Computed values

| compound | symmetry | theory | result | experimental value |
|---|---|---|---|---|
| Ag4 Au5 Zn1 | P4/mmm | DFT-PBEsol | C33 167.8 GPa; C44 44.41 GPa; ν (Hill average) 0.401; polycrystalline longitudinal sound velocity 3.542 km/s; transverse sound velocity vt of the polycrystalline aggregate 1.440 km/s; Debye temperature derived from elastic moduli 190.7 K | - |
| Ag1 Mg1 Sr6 | I4/mmm | DFT-PBEsol | C33 24.71 GPa; C44 13.96 GPa; ν (Hill average) 0.238; polycrystalline longitudinal sound velocity 3.069 km/s; transverse sound velocity vt of the polycrystalline aggregate 1.800 km/s; Debye temperature derived from elastic moduli 171.6 K | - |
| Cr6 Ti7 | R3̄m | DFT-PBEsol | C33 247.1 GPa; C44 32.26 GPa; ν (Hill average) 0.385; polycrystalline longitudinal sound velocity 6.220 km/s; transverse sound velocity vt of the polycrystalline aggregate 2.686 km/s; Debye temperature derived from elastic moduli 375.8 K | - |
| As1 C2 Si1 Ti4 | P6̄m2 | DFT-PBEsol | C33 301.7 GPa; C44 155.1 GPa; ν (Hill average) 0.270; polycrystalline longitudinal sound velocity 7.693 km/s; transverse sound velocity vt of the polycrystalline aggregate 4.321 km/s; Debye temperature derived from elastic moduli 612.2 K | - |
| Hf2 N4 Nb1 Zr1 | R3̄m | DFT-PBEsol | C33 439.1 GPa; C44 217.4 GPa; ν (Hill average) 0.260; polycrystalline longitudinal sound velocity 6.803 km/s; transverse sound velocity vt of the polycrystalline aggregate 3.877 km/s; Debye temperature derived from elastic moduli 572.0 K | - |
| In1 Ir2 Nb2 | P4/mbm | DFT-PBEsol | C33 392.0 GPa; C44 92.01 GPa; ν (Hill average) 0.350; polycrystalline longitudinal sound velocity 4.865 km/s; transverse sound velocity vt of the polycrystalline aggregate 2.338 km/s; Debye temperature derived from elastic moduli 303.5 K | - |
| Mo3 Ta2 | R3̄m | DFT-PBEsol | C33 346.5 GPa; C44 120.9 GPa; ν (Hill average) 0.319; polycrystalline longitudinal sound velocity 5.418 km/s; transverse sound velocity vt of the polycrystalline aggregate 2.794 km/s; Debye temperature derived from elastic moduli 368.4 K | - |
| Cr6 Ge6 Zr1 | P6/mmm | DFT-PBEsol | C33 416.4 GPa; C44 105.7 GPa; ν (Hill average) 0.247; polycrystalline longitudinal sound velocity 6.682 km/s; transverse sound velocity vt of the polycrystalline aggregate 3.873 km/s; Debye temperature derived from elastic moduli 536.3 K | - |
| Cu5 Pd2 Rh1 | I4/mmm | DFT-PBEsol | C33 200.2 GPa; C44 104.6 GPa; ν (Hill average) 0.383; polycrystalline longitudinal sound velocity 4.915 km/s; transverse sound velocity vt of the polycrystalline aggregate 2.138 km/s; Debye temperature derived from elastic moduli 309.5 K | - |
| C7 Nb4 Ta1 Ti2 | R3̄m | DFT-PBEsol | C33 537.3 GPa; C44 237.1 GPa; ν (Hill average) 0.223 | - |
| Ni3 Pt1 Sc4 | R3̄m | DFT-PBEsol | C33 201.5 GPa; C44 46.17 GPa; ν (Hill average) 0.330; polycrystalline longitudinal sound velocity 5.151 km/s; transverse sound velocity vt of the polycrystalline aggregate 2.598 km/s; Debye temperature derived from elastic moduli 345.7 K | - |
| PdPb2 | I4/mcm | DFT-r2SCAN | C33 103.5 GPa; C44 12.87 GPa; ν (Hill average) 0.382; polycrystalline longitudinal sound velocity 2.853 km/s; transverse sound velocity vt of the polycrystalline aggregate 1.247 km/s; Debye temperature derived from elastic moduli 146.1 K | Debye temperature 152 K (calorimetric, low-temperature specific heat) |